DFT results

hexagonal ZrO, Co replacing Zr (Co_Zr) (3-fold site), substituted fraction x = 1/18 / r²SCAN / substitution energy: 4.86 eV
V2TiTa3C6 (P3m1), neutral Ti monovacancy (v_Ti), simulation box of 48 atoms / r²SCAN / mean outward shift of the defect site's first shell of neighbours: 0.047 Å / largest shift of a host atom: 0.155 Å
elpasolite CrNaK2F6, (1 1 0)-oriented surface, film thickness 11.7 Å / HSE06 / calculated band gap: 5.18 eV
Ru2NbTi (P4/mmm) / LDA / density of states within about 0.4 eV of the Fermi level: 0.840 states/eV per atom
AlGa3PSb3 (P3m1), (11-20)-oriented surface, film thickness 10.5 Å / HISS+SOC (remark: doubtful: this k-mesh is coarse for a metal) / ionization energy: 5.16 eV
InCd2CuSe4 (Cm), (0 1 0)-oriented surface, film thickness 8.4 Å / HISS / ionization energy: 6.09 eV
gamma′-NiFe3N / r²SCAN / elastic constant C44: 41.78 GPa / largest spin moment on one atom: 2.759 μB / Poisson's ratio (Hill average): 0.379 / longitudinal speed of sound in a polycrystal: 6.106 km/s / transverse speed of sound in a polycrystal: 2.696 km/s / elastic Debye temperature: 410.3 K
Li3ClI2 (Imm2), neutral I monovacancy (V_I), 30-atom supercell, elemental reference states / PBEsol / formation energy: 3.74 eV
Al5AgNi4 (P4/mmm), (1 1 0)-oriented surface, film thickness 6.1 Å / HSE06 (remark: doubtful: it includes the strain energy of another functional's geometry) / surface energy: 1.55 J/m²
Ta5WC6 (C2/m), (110) surface, 8.9 Å film / optPBE-vdW / density of states within about 0.2 eV of the Fermi level: 0.421 states/eV per atom
In3MoZr4 (P4/mmm), neutral Zr-on-Mo antisite defect (Zr_Mo), 32-atom supercell, elemental reference states / r²SCAN / formation energy: 0.69 eV
Cu3Ru3Co (Imm2) / PBEsol / formation energy: 0.26 eV per atom
Al3TaTi2 (Cmmm), neutral Al monovacancy (V_Al) (next to 4 Al, 4 Ta and 4 Ti), 36-atom supercell, elemental reference states / r²SCAN (remark: doubtful) / formation energy: 3.10 eV
Ru3RhAl4 (I4/mmm), (100) surface, 8.4 Å film / LDA / calculated band gap: 0.00 eV
Ni3IrB2, (100)-cut slab, parent-cubic {111} orientation, thickness of about 11 Å, with replacement of the outermost iridium by palladium / PBEsol / work function: 4.72 eV
NiCaBa (P21/m), (0 1 0)-oriented surface, film thickness 4.2 Å / PBEsol / work function: 2.58 eV
In7GaSe8 (Cm) / r2SCAN+D3(BJ) / volume: 28.9 Å³ per atom
SiSe2 (P-4m2) / HSE06+D3 / lattice constant a: 3.549 Å / lattice constant c: 6.097 Å / density: 4.022 g/cm³ / mean distance to the nearest neighbour: 2.292 Å / mean spacing of the layers: 6.097 Å; vs experiment: SiSe2 (phase not stated): density = 3.665 g/cm³
Ni3TlO6 (C2/m), (0 1 0)-oriented surface, film thickness 12.7 Å / r²SCAN / surface energy: 0.99 J/m²
Pb2MgS3 (P-3m1), (10-10)-oriented surface, film thickness 13.8 Å / PET-MAD-S 1.6 (machine-learned potential) / surface energy: 0.46 J/m²
Sr2H3NO6 (P-62m) / r²SCAN / lattice constant a: 6.597 Å / lattice constant c: 3.555 Å; vs experiment: a = 6.604, c = 3.558 Å (293 K, diffraction)
Pd2CaGeSi (I4mm), (1 0 0)-oriented surface, film thickness 8.4 Å / PET-OMAD-S (machine-learned potential) / surface energy: 1.10 J/m²
Ga2PdRu (P4/mmm), (1 1 0)-oriented surface, film thickness 10.8 Å / LDA (remark: doubtful: it includes the strain energy of another functional's geometry) / surface energy: 1.66 J/m²
Al5CuY3, (10-10)-cut slab, film thickness ~12 Å, plane indexed on the ordered lattice / MS-PBEl / density of states within about 0.2 eV of the Fermi level: 0.433 states/eV per atom